Simulation summary

r²SCAN+D3(BJ) gives monoclinic InGa3Te2Se2 (Cm) a mean atomic volume of 28.7 Å^3/atom.

HSE06 predicts that Nb5Pb (Cmmm) has a mean atomic volume of 18.6 Å^3/atom.

PBEsol predicts that NiPd3InBi (P3m1) has a mean atomic volume of 16.5 Å^3/atom.

rMS-RPBEl predicts that hexagonal HfTiP (P-62m) (+0.5% uniaxial strain along [11-20]) has a mean atomic volume of 16.0 Å^3/atom.

r2SCAN predicts that orthorhombic TiRu4Al3 (Fmmm) has a mean atomic volume of 13.6 Å^3/atom.

LDA gives K2PdHg2Cl8 (C2/m) (+1.5% biaxial strain in the (100) plane) (remark: doubtful: it relaxed to a cell whose proportions differ from the given one's by over 8%) a mean atomic volume of 22.9 Å^3/atom.

PBEsol predicts that MnPt2 (Pnma) has a mean atomic volume of 14.3 Å^3/atom.

HSE06 predicts that Cs3MoO3Cl3 (R3) has a mean atomic volume of 28.9 Å^3/atom.

CHGNet 0.3.0 (machine-learned potential) gives tetragonal LuScSi (I4/mmm) a mean atomic volume of 22.0 Å^3/atom.

PBEsol predicts that rhombohedral Ir2Co5 (R-3m) (+0.75% biaxial strain in the (0001) plane) has a mean atomic volume of 11.9 Å^3/atom.

PBEsol gives orthorhombic ScHf2In3 (Cmmm) a mean atomic volume of 21.0 Å^3/atom.

r2SCAN predicts that hexagonal Cs2NaBi (P6_3/mmc) has a mean atomic volume of 48.2 Å^3/atom.

r2SCAN gives In3GaTe2S2 (F222) (at 6 GPa) (remark: doubtful: the k-mesh, or the interpolation on it, may be too coarse) a mean atomic volume of 24.2 Å^3/atom.

HSE06 gives triclinic Na2Sb2TeSe3 (P1) a mean atomic volume of 28.9 Å^3/atom.

HSE06 gives orthorhombic K2TlPO4 (Imm2) a mean atomic volume of 17.7 Å^3/atom.

PET-OMAD-S (machine-learned potential) predicts that hexagonal K2In (P6/mmm) has a mean atomic volume of 38.3 Å^3/atom.

PBEsol gives trigonal Ni2AgIn2 (P3m1) a mean atomic volume of 16.6 Å^3/atom.

SevenNet-l3i5+D3(BJ) (machine-learned potential) predicts that trigonal H8TiAs2F6 (P-3m1) (remark: doubtful: it relaxed to a cell whose proportions differ from the given one's by over 8%) has a mean atomic volume of 10.7 Å^3/atom.

rVV10 gives triclinic WSn2S4Se2 (P-1) (P-1 order) a mean atomic volume of 23.9 Å^3/atom.

rMS-RPBEl predicts that cubic Ba4AsTe3 (Pm-3m) has a mean atomic volume of 43.7 Å^3/atom.

r2SCAN predicts that cubic Au3PO4 (P-43m) has a mean atomic volume of 14.7 Å^3/atom.

As measured, C10H6Se2 (P-1) has a volume of 12.25 Å³/atom (298 K, diffraction). rVV10 gives triclinic C10H6Se2 (P-1) a mean atomic volume of 11.6 Å^3/atom.

Experiment gives NaErO2 (C2/c) a volume of 13.46 Å³/atom (diffraction). MACE-MPA-0 (machine-learned potential) predicts that NaErO2 (I41/amd) has a mean atomic volume of 13.6 Å^3/atom.

PBEsol predicts that orthorhombic IrNi5 (Cmmm) has a mean atomic volume of 11.1 Å^3/atom.